First-principles data

GFN1-xTB (tight binding) predicts that Ga2InAs3 [Imm2] has a volume of 24 Å³ per atom.
MACE-MPA-0 (machine-learned potential) gives Sc2InGaSiO8 [Cm] a volume of 12 Å³ per atom.
SevenNet-l3i5 (machine-learned potential) predicts that NbTiN2 [P4/mmm] has a volume of 10 Å³ per atom.
PET-OMat-S (machine-learned potential) gives Zn2HgS2Se [P3m1] a volume of 24 Å³ per atom.
rigid-ion Morse (force field) gives ZnMgO2 [Cmmm] (-1.6% (001) biaxial strain) a volume of 12 Å³ per atom.
MACE-MPA-0 (machine-learned potential) gives HfNb2TiSi4 [Pmmm] (at 10 GPa) a volume of 15 Å³ per atom.
CHGNet 0.3.0 (machine-learned potential) predicts that 4H-Ge [P63/mmc] (+4.5% biaxial strain in the (0001) plane) has a volume of 24 Å³ per atom. In experiments on unstrained Ge (Fd-3m), the volume is 22.63 Å³/atom (298 K, diffraction).
r2SCAN predicts that ScGaN2 [R-3m] has a volume of 10 Å³ per atom.
PET-MAD-S 1.6 (machine-learned potential) predicts that cassiterite (tin(IV) oxide) has a volume of 12 Å³ per atom. Experimentally, it has a volume of 11.91 Å³/atom (diffraction).
LDA gives Al2GaInSe6 [Cm] a volume of 26 Å³ per atom.
PBEsol gives monoclinic Nb6C5 [C2/m] a volume of 12 Å³ per atom. When it is measured, the volume is 12.00 Å³/atom (diffraction).
PET-MAD-S 1.6 (machine-learned potential) gives ZrCo6Ge6 [P6/mmm] (+1.5% biaxial strain in the (0001) plane) a volume of 13 Å³ per atom. When unstrained ZrCo6Ge6 (P6/mmm) is measured, the volume is 13.32 Å³/atom (diffraction).
SevenNet-0 (machine-learned potential) predicts that Sn2RbCsBr6 [P4/mmm] has a volume of 41 Å³ per atom.
PBEsol predicts that Cd2SeTe [R3m] (3 GPa) (remark: doubtful) has a volume of 29 Å³ per atom.
PBEsol predicts that NiPdGe2 [Pmn21] has a volume of 15 Å³ per atom.
PET-OMAD-S (machine-learned potential) predicts that NbSiC2 [P63mc] has a volume of 12 Å³ per atom.
PBE+D3(BJ) gives platinum disulphide [P-3m1] (+1% axial strain in the [1-100] direction) a volume of 17 Å³ per atom. Experiment gives unstrained PtS2 (P-3m1) a volume of 18.26 Å³/atom (diffraction).
PBE gives PbB2GeO6 [R-3] (-0.5% (0001) biaxial strain) a volume of 11 Å³ per atom.
PBE predicts that AlSc3N4 [Cmmm] (-1% axial strain in the [001] direction) has a volume of 11 Å³ per atom.
SevenNet-l3i5 (machine-learned potential) gives Hf2Sn2S7Se [Cm] a volume of 24 Å³ per atom.
SevenNet-l3i5 (machine-learned potential) predicts that TiNbSr2O6 [P4/mmm] (-1% (001) biaxial strain) has a volume of 13 Å³ per atom.
SCAN predicts that cubic perovskite BaCrO3 [Pm-3m] (remark: not the ground state) has a volume of 12 Å³ per atom.
CHGNet 0.3.0 (machine-learned potential) predicts that AlScLa2O6 [P4/mmm] (6 GPa) has a volume of 12 Å³ per atom.
LDA predicts that Bi3Ga2In2F3 [R3] has a volume of 22 Å³ per atom.
r2SCAN+rVV10 gives WSr2O4 [I4/mmm] (6 GPa) a volume of 14 Å³ per atom.
SevenNet-0 (machine-learned potential) gives Ti2WHfO8 [Pm] a volume of 12 Å³ per atom.
MACE-MPA-0 (machine-learned potential) gives Zn2CdMg2Te5 [Imm2] a volume of 33 Å³ per atom.
MACE-MPA-0 (machine-learned potential) gives SnHfO4 [I-4] a volume of 29 Å³ per atom.
PW91 gives Ga4PAs3 [P3m1] a volume of 23 Å³ per atom.
GFN1-xTB (tight binding) gives Ga6AsN5 [P31m] a volume of 14 Å³ per atom.
PET-MAD-S 1.6 (machine-learned potential) gives Sn2Ge3Si3 [Cm] (-2.4% axial strain in the [100] direction) a volume of 24 Å³ per atom.
LDA predicts that Ti2WMoSi4 [Pm] (+1% biaxial strain in the (001) plane) has a volume of 14 Å³ per atom.